| crystal | symmetry | case | observed | theory | remark | result |
|---|---|---|---|---|---|---|
| GeSi₂O₆ | #5 | - | - | DFT (PBE) | - | cell volume per atom 13.6 A^3/atom |
| δ′-NbN | P63/mmc | started as NiAs type | - | DFT (LDA) | doubtful: it includes the strain energy of another functional's geometry | E − E(P63/mmc) 138.7 meV/atom |
| Ir₃Ag₂Cu | #156 | - | - | WC | - | electronic DOS in a window of about ±0.4 eV centered on the Fermi energy 0.885 states/eV per atom |
| ZrWO5 | Pm | -4.5% biaxial strain in the (100) plane, other dimensions held | - | DFT (PBEsol) | - | avg. NN distance rNN 1.862 Å; distance from oxygen to the closest atom in its first coordination shell 1.764 Å; longest O bond length in the first coordination shell 2.145 Å |
| ordered Hf₀.₅Ti₁.₅N | #31 | +2.4% biaxial strain in the (001) plane, other dimensions held | - | PET-OMAD-S (machine-learned potential) | - | strain energy Es 19.91 meV/atom; average in-plane normal stress (+ tensile, − compressive) 9.912 GPa |
| GaBAl2N4 | P3m1 | - | - | DFT (PBEsol) | - | cell volume per atom 9.6 A^3/atom |
| Fe7Ni | C2/m | +0.8% uniaxial strain along [100] | - | DFT (PBE) | - | calculated energy band gap 0.00 eV |
| Ge₂Bi₂Te₅ | #8 | - | - | GW (G0W0@PBE) | doubtful: the k-points may have missed a band edge, or a crossing of bands | calculated Eg (direct) 0.454 eV |
| Co₃Au₃Sn₂ | #160 | - | - | optB88-vdW | - | electronic DOS in a window of about ±0.2 eV centered on the Fermi energy 0.889 states/eV per atom; DOS spin polarization near EF -49.80 %; maximum spin magnetic moment on a single atom 1.486 μB |
| Zr₂CoAuIn | #65 | - | - | MACE-MPA-0 (machine-learned potential) | - | lowest optical-branch frequency at the BZ center (negative for an imaginary mode) 58.65 1/cm |
| HfZrO4 | C2/c | - | - | MACE-MPA-0 (machine-learned potential) | - | cell volume per atom 11.5 A^3/atom |
| Ti2VWMn4 | R-3m | - | - | PET-OMat-S (machine-learned potential) | - | cell volume per atom 12.9 A^3/atom |
| PdPtGeSi | #6 | - | - | DFT (PBE) | doubtful: it includes the strain energy of another functional's geometry | E_f -0.49 eV/atom |
| BiSbSeTe2 | - | sheet | - | DFT (PBEsol) | - | lowest optical-branch frequency at the BZ center (negative for an imaginary mode) 45.99 1/cm |
| CuGaTe₂ | #166 | - | - | optB88-vdW | - | electronic DOS in a window of about ±0.2 eV centered on the Fermi energy 0.638 states/eV per atom; avg. Fermi velocity vF 6.561 10⁵ m/s |
| CrOCl | - | sheet, +1.6% biaxial strain in its plane | - | revPBE | - | maximum spin magnetic moment on a single atom 3.079 μB |
| SeMoO₆ | #123 | - | - | DFT (r2SCAN) | - | electronic DOS in a window of about ±0.2 eV centered on the Fermi energy 0.473 states/eV per atom |
| B2NAs | P-6m2 | - | - | DFT (LDA) | - | cell volume per atom 14.1 A^3/atom |
| AuAgIn | #216 | - | - | DFT (PBEsol) | - | electronic DOS in a window of about ±0.2 eV centered on the Fermi energy 0.390 states/eV per atom; orientationally averaged unscreened plasma frequency 8.084 eV; bulk resistivity × MFP, directional mean 9.127 10⁻¹⁶ Ω m² |
| KSnAs | #186 | - | volume = 31.13 Å³/atom (diffraction) | PET-OMAD-S+D3(BJ) (machine-learned potential) | - | cell volume per atom 29.0 A^3/atom |
| Hf₅TaC₄ | #164 | on the lattice of Hf5VC4 | - | DFT (r2SCAN) | doubtful: the k-mesh, or the interpolation on it, may be too coarse | electronic DOS in a window of about ±0.2 eV centered on the Fermi energy 0.335 states/eV per atom |
| Mg₂CdZnO₄ | #156 | +2.4% biaxial strain in the (11-20) plane | - | DFT (PBE) | - | perpendicular strain ε⊥ along the (11-20) normal -2.300 % |
| 6H-SiC | P63mc | - | electron mass = 0.69 m_e (6H) | DFT (PBE) | doubtful: the k-points may have missed a band edge, or a crossing of bands | electron effective mass m* 0.50 m_e |
| MgCd3S2Se2 | Cm | -3% biaxial strain in the (001) plane | - | PW91 | - | electron effective mass m* 0.13 m_e |
| ordered InP₀.₂₅As₀.₇₅ | #35 | +1.2% biaxial strain in the (100) plane | - | DFT (PBE) | - | strain energy Es 2.370 meV/atom; average in-plane normal stress (+ tensile, − compressive) 1.138 GPa |
| K₃ScF₂Cl₄ | #139 | - | - | DFT (r2SCAN) | - | E_f -2.61 eV/atom |
| beta-InSe | - | - | - | MACE-MPA-0+D3(BJ) (machine-learned potential) | - | cell volume per atom 30.4 A^3/atom |
| SbNbO₄ | #65 | - | SbNbO4 (Pna21): band gap = 3.1 eV (powder, diffuse reflectance) | DFT (PBE) | - | calculated energy band gap 0.29 eV |
| HfZrTi2O8 | Pm | - | - | DFT (PBEsol) | doubtful | directionally averaged hole effective mass (harmonic mean) 1.683 m_e |
| HfZrGe₂O₈ | #82 | - | - | DFT (r2SCAN) | doubtful: it includes the strain energy of another functional's geometry | E_f -2.86 eV/atom |
| NbMoSe₄ | - | freestanding sheet, +2.25% biaxial strain in its plane | - | DFT (PBE) | - | avg. NN distance rNN 2.580 Å; thickness between the outermost atoms 3.317 Å; distance from selenium to the closest atom in its first coordination shell 2.571 Å; longest Se bond length in the first coordination shell 2.628 Å |
| AcH₂ | #225 | - | - | DFT (r2SCAN) | without LO-TO splitting | highest-frequency Γ mode without LO–TO splitting 941 1/cm |